Computed values

When Rh₂S₃ (R3̄c, No. 167) (at 1.5 GPa) is calculated with MACE-MPA-0 (machine-learned potential), the V/N is 16.7 Å3/atom. Experiment gives Rh2S3 (Pbcn) at ambient pressure a volume of 15.54 Å³/atom (diffraction).
When MgZn₄S₅ (R3m, No. 160) (+1.5% biaxial strain in the (0001) plane, other dimensions held) is calculated with PBE, the E_strained − E_unstrained is 4.011 meV per atom and the average in-plane stress (σ_xx + σ_yy)/2 (tensile > 0) is 2.209 GPa.
We ran EAM (force field) on TaW3Mo3 (Cm) (+1% biaxial strain in the (001) plane) and found that its V/N is 16.3 Å3/atom.
When NaFeF₃ (Cmcm, No. 63) (spins ferromagnetic) is calculated with PBE, the largest atomic spin magnetic moment is 3.410 μB. In experiments on NaFeF3 (Pnma), the ordered moment is 4.242 μB (for Fe, powder neutron diffraction).
When Sn₂SSe₃ (P3̄m1, No. 164) (P-3m1 order with 25% unlike pairs) is calculated with PBE+rVV10L, the calculated electronic band gap is 0.55 eV.
We ran SevenNet-l3i5 (machine-learned potential) on PbAl₂ZrO₆ (I4̄2m, No. 121) and found that its lowest optical-branch frequency at the BZ center (negative for an imaginary mode) is -209.4 cm-1.
When RuNi₂Pb (Fm3̄m, No. 225) is calculated with PBE, the DOS within ~0.2 eV of E_F is 1.470 states/eV per atom and the Fermi velocity averaged over the Fermi surface is 1.550 10⁵ m/s.
When SrSnCO (P3m1) is calculated with rev-vdW-DF2, the V/N is 19.0 Å3/atom.
We ran mBJ on Mo₂SSe₂Te (P3m1, No. 156) (-1.6% biaxial strain in the (0001) plane) and found that its calculated E_g^dir is 0.895 eV.
When TiTaNbC3 (I4mm) (-0.5% uniaxial strain along [110]) is calculated with PBE, the V/N is 10.9 Å3/atom.
When Y₂MnCoPb₂ (P4̄m2, No. 115) is calculated with r2SCAN, the N(E_F) is 0.495 states/eV per atom, the spin polarization near the Fermi level is -47.92 % and the largest atomic spin magnetic moment is 4.023 μB.
When InGaPAs (I2₁2₁2₁, No. 24) (-1.5% uniaxial strain along [010]) is calculated with PBEsol, the V/N is 23.8 Å3/atom.
We ran HSEsol on BaSrO₂ (R3̄m, No. 166) (-1.5% biaxial strain in the (0001) plane) and found that its calculated E_g^dir is 3.910 eV.
When A15 V₃Ir is calculated with PBE, the mass density is 10.47 g/cc, the average nearest-neighbor distance ⟨d_NN⟩ is 2.462 Å, the a-axis lattice constant is 4.783 Å and the ⟨d⟩ from the Ir site to its 12 NNs is 2.674 Å. When it is measured, a = 4.785 Å (Cr3Si type).
We ran PBE+U on Li2Mn3NbO8 (Cc) and found that its magnetic moment is 0.00 Bohr magnetons per atom.
When Na₂WSe₄ (P6̄2m, No. 189) is calculated with PBE, the calculated electronic band gap is 0.16 eV.
We ran AM05 on SbCoO₃ (P4mm, No. 99) (at 6 GPa) and found that its calculated electronic band gap is 0.00 eV.
We ran r2SCANh on La2ScGaO6 (P21/c) and found that its calculated electronic band gap is 6.00 eV.
We ran r2SCAN on Y₂Ga₂AlInN₆ (P1, No. 1) (+1.6% biaxial strain in the (001) plane, other dimensions held) and found that its calculated electronic band gap is 2.32 eV.
We ran PBEsol on CoWP (Pnma) and found that its V/N is 11.9 Å3/atom.
We ran PBEsol on TaNbN (P4/nmm, No. 129) and found that its bulk modulus is 276 GPa.
When Ta₂W₃ (Fmmm, No. 69) is calculated with LAK, the calculated electronic band gap is 0.00 eV.
When Pb₂Ti₂P₃F₃ (Pmmm, No. 47) (-1.5% biaxial strain in the (001) plane) is calculated with PBEsol, the DOS within ~0.2 eV of E_F is 0.411 states/eV per atom, the E_strained − E_unstrained is 4.870 meV per atom and the average in-plane stress (σ_xx + σ_yy)/2 (tensile > 0) is -2.878 GPa.
We ran PBEsol on rock-salt GeSe and found that its mass density is 5.864 g/cc, its average nearest-neighbor distance ⟨d_NN⟩ is 2.779 Å, its a-axis lattice constant is 5.558 Å and its ⟨d⟩ from the Se site to its 6 NNs is 2.779 Å. In experiments on GeSe (Fm-3m), a = 5.73 Å (high-temperature cubic B1). In experiments on GeSe (Pnma), the density is 5.6 g/cm³.
When Gd₂SiMoO₈ (I4̄, No. 82) (+1.5% biaxial strain in the (001) plane) is calculated with CHGNet 0.3.0 (machine-learned potential), the E_strained − E_unstrained is 3.559 meV per atom and the average in-plane stress (σ_xx + σ_yy)/2 (tensile > 0) is 3.041 GPa.
When Zn₄SnSiO₈ (I4̄, No. 82) (on the lattice of Zn4GeSiO8) is calculated with PBE (remark: doubtful), the harmonic mean of the directional hole effective masses is 4.003 m0.
We ran AM05 on MgCu2-type ZrV₂ (+0.5% biaxial strain in the (110) plane) and found that its DOS within ~0.2 eV of E_F is 1.897 states/eV per atom.
We ran PBEsol on MgO (Fm-3m) (remark: doubtful: it includes the strain energy of another functional's geometry) and found that its energy difference ΔE with respect to the wurtzite phase is -116.2 meV per atom.
When GaAlPSb (Pmm2, No. 25) is calculated with GW (G0W0@PBEsol) (remark: doubtful: the step to a band edge, which was taken from another method's bands, may not hold here), the calculated electronic band gap is 0.86 eV.
We ran PBEsol on ZrHf₃O₈ (Cm, No. 8) (on the lattice of ZrTi3O8) and found that its calculated electronic band gap is 4.67 eV.
We ran PBE on CuSbSe₂ (R3m, No. 160) and found that its a-axis lattice constant is 4.160 Å, its lattice parameter c is 21.46 Å, its mass density is 5.316 g/cc and its average nearest-neighbor distance ⟨d_NN⟩ is 2.532 Å.
When SiO₂ (P6₂22, No. 180) (+3% uniaxial strain along [0001]) is calculated with PBEsol, the conduction-band effective mass is 0.51 m0. Experimentally, SiO2 (amorphous) has an electron mass of 0.5 m_e (film, tunnelling effective mass, thermally grown thin oxide, Fowler-Nordheim tunnelling).